Q: What does GGA-PBE give for CaAuSb (P63/mmc)?
A: The volume per atom is 26.2 Å3/atom.
Measurements on it find a volume of 23.85 Å³/atom (diffraction).

Q: What does r2SCAN meta-GGA give for orthorhombic ordered Ni2Ge0.5Si0.5 (Pnma)?
A: The volume per atom is 11.4 Å3/atom.

Q: What does r2SCAN meta-GGA give for hexagonal Sc2Ir3Si (P63/mmc)?
A: The volume per atom is 15.8 Å3/atom.

Q: What does r2SCAN meta-GGA give for hexagonal Y3Ni2PdTl3 (P-6)?
A: The volume per atom is 20.9 Å3/atom.

Task: estimate the r2SCAN meta-GGA result for orthorhombic Sr2MgGe2 (Cmcm).
Answer: volume per atom 27.4 Å3/atom

Task: estimate the r2SCAN+rVV10 result for rhombohedral InOF (indium oxide fluoride) (R-3m).
Answer: volume per atom 11.7 Å3/atom
In the lab, InOF (Fddd) shows a volume of 12.48 Å³/atom (diffraction).

Q: What does r2SCAN+rVV10 give for cubic LiPdTe (F-43m)?
A: The volume per atom is 19.5 Å3/atom.

Task: estimate the r2SCAN+D4 result for orthorhombic AlOCl (aluminum oxide chloride) (Pmmn).
Answer: volume per atom 14.8 Å3/atom
When it is measured, the volume is 16.71 Å³/atom (diffraction).